Within GFN1-xTB (tight binding), SnSi3 (P3m1) is found to have a bulk elastic modulus of 74 GPa.
The (11-20) surface plane of NaLiCl2 (R-3m) (slab thickness = 9.4 Å) was studied in PBE+D3(BJ), where its ionisation energy equals 6.4 eV.
Within revPBE+D3(BJ), Zn3Cd2S3Se2 (Cm) is found to have a reciprocal of the direction-averaged inverse hole effective mass of 0.284 m_0.
Within PBE, substitutional Nb on the Ti site (Nb_Ti) in Pb2HfTiO6 (Pmm2) (sublattice concentration 1/4) (remark: doubtful) is found to have a net magnetic moment of the simulation cell (spin only) of 0.129 μ_B and a highest spin moment of any atom of 0.043 μ_B.
Within PBE, the (100) surface plane of rutile molybdenum dioxide (slab thickness = 7.0 Å) (remark: doubtful: the run may have ended in a false, metastable or unconverged electronic or spin state) is found to have a specific surface energy of 1.2 J m-2.
The (11-20) surface plane of In5P2As3 (R3m) (slab thickness = 8.5 Å) was studied in PBEsol, where its calculated smallest direct gap equals 1.010 eV. As measured, In5P2As3 (alloy, F-43m) has a band gap of 0.79 eV (film, 77 K, photoluminescence).
The (110) surface plane of Sc2InN3 (I4/mmm) (slab thickness = 4.5 Å) was studied in LDA, where its specific surface energy equals 1.2 J m-2.
Within HSE06@PBE, the (100) surface plane of InGaAlAs3 (Imm2) (slab thickness = 6.2 Å) is found to have a calculated band gap of 0.7 eV.
GaAlAs2 (Pmn21) was studied in HSE06@PBE, where its calculated band gap equals 2.0 eV.
A freestanding sheet of In2GaAlSe6 (Cm) (layer number N = 1) was studied in PET-OMat-S+D3(BJ) (machine-learned potential), where its formation enthalpy equals -0.5 eV per atom.
Within LDA, a (111)-oriented film of Cu (copper) (thickness: approx. 8 Å) is found to have a density of states within about 0.2 eV of the Fermi energy of 0.343 states/eV per atom.
A neutral vacant Sc site (Va_Sc) (site 1 of 2) in ScInN2 (P-1) (vs. pure elements, 24 atoms/cell) was studied in LDA (remark: doubtful: it includes the strain energy of another functional's geometry), where its formation energy equals 9.5 eV.
The (10-10) surface of LiCd (R-3m) (3.5 Å film) was studied in PBEsol, where its specific surface energy equals 0.7 J m-2.
Within PET-OMat-S (machine-learned potential), the (001) surface plane of FeSi-type manganese monosilicide (slab thickness = 6.8 Å) is found to have a specific surface energy of 2.1 J m-2.
The (001) surface plane of SnOS (P213) (slab thickness = 8.6 Å) was studied in PBE, where its E_vac − E_CBM equals 5.3 eV.
Within r2SCAN+D3(BJ), a sheet of Ga2SeS (C2/m) (2 layers) is found to have an ionisation energy of 5.9 eV.
TaFeP (Pnma) was studied in MACE-MPA-0 (machine-learned potential), where its mean atomic volume equals 13 A^3/atom.
Substitutional As on the S site (As_S) in Mg3SSeTe (Imm2) (sublattice concentration 1/5) was studied in r2SCAN, where its net magnetic moment of the simulation cell (spin only) equals 0.996 μ_B and its highest spin moment of any atom equals 0.338 μ_B.
Within PET-OMat-S (machine-learned potential), a neutral S interstitial (S_i) in WSSe (P3m1) (vs. pure elements, 36 atoms/cell) (remark: doubtful: it includes the strain energy of another functional's geometry) is found to have a formation energy of 2.0 eV.
Fe2PtPd (Pmmm) was studied in EAM (force field) (remark: without LO-TO splitting), where its highest Γ-point phonon frequency equals 244 cm^-1.
A neutral vacant Rb site (Va_Rb) in Rb2CaZnF6 (P4/mmm) (vs. pure elements, 30 atoms/cell) was studied in PBEsol+D3 (remark: doubtful: it includes the strain energy of another functional's geometry), where its formation energy equals 7.2 eV.
B20 ruthenium monosilicide was studied in r2SCAN, where its calculated widest band gap in the vicinity of the Fermi level equals 0.308 eV and its calculated HOMO-LUMO gap equals 0.308 eV. In the lab, it shows a band gap of 0.26 eV (electrical transport).
Within PBE, the (100) surface plane of In3AsSb2 (I-4m2) (slab thickness = 6.9 Å) is found to have an ionisation energy of 4.6 eV.
WMo (Imma) was studied in LDA (VWN), where its density of states within about 0.2 eV of the Fermi energy equals 0.535 states/eV per atom.